Task: estimate the SevenNet-0 (machine-learned potential) result for Pt$_3$NaC in P6/mmm, hexagonal.
Answer: E$_f$ 0.04 eV atom⁻¹

Task: estimate the PBE result for TaSiC$_2$ in P3m1, trigonal (biaxially strained by +4.5% in the (0001) plane).
Answer: unit cell dimension a 3.365 angstrom, cell length c 5.401 angstrom, volumetric mass density 7.306 g cm⁻³, mean nearest-neighbour distance 1.993 angstrom, minimum first-shell distance around Ta 2.091 angstrom and largest Ta–ligand distance in the first coordination shell 2.161 angstrom

Task: estimate the LAK result for BaBF$_4$I in F$\bar{4}$3m, cubic.
Answer: E$_f$ -3.10 eV atom⁻¹

Q: What does r²SCAN+D3(BJ)-ATM give for a sheet of MoSTe?
A: The mean in-plane stiffness (2D Young's modulus) is 103.0 N/m.

Q: What does PBE give for monoclinic double perovskite NbNdBa$_2$O$_6$ in C2/m, monoclinic?
A: The calculated electronic band gap is 0.73 eV.
Experimentally, NbNdBa2O6 (C2/m) has a band gap of 3.9 eV (nanostructure, UV-visible absorption).

Task: estimate the r²SCAN0 result for alpha-Si$_3$N$_4$ (biaxially strained by +2% in the (0001) plane).
Answer: calculated electronic band gap 6.86 eV
Measurements on unstrained Si3N4 (P31c) find an optical gap of 5.6 eV (powder, diffuse reflectance edge).

Q: What does PBEsol give for InBN2 in P3m1 (remark: doubtful: it includes the strain energy of another functional's geometry)?
A: The E$_f$ is 0.08 eV atom⁻¹.

Task: estimate the PBE result for Zr$_2$SrBaO$_6$ in Pmm2, orthorhombic (remark: without LO-TO splitting).
Answer: highest phonon wavenumber at q = 0 (without LO–TO splitting) 722 1/cm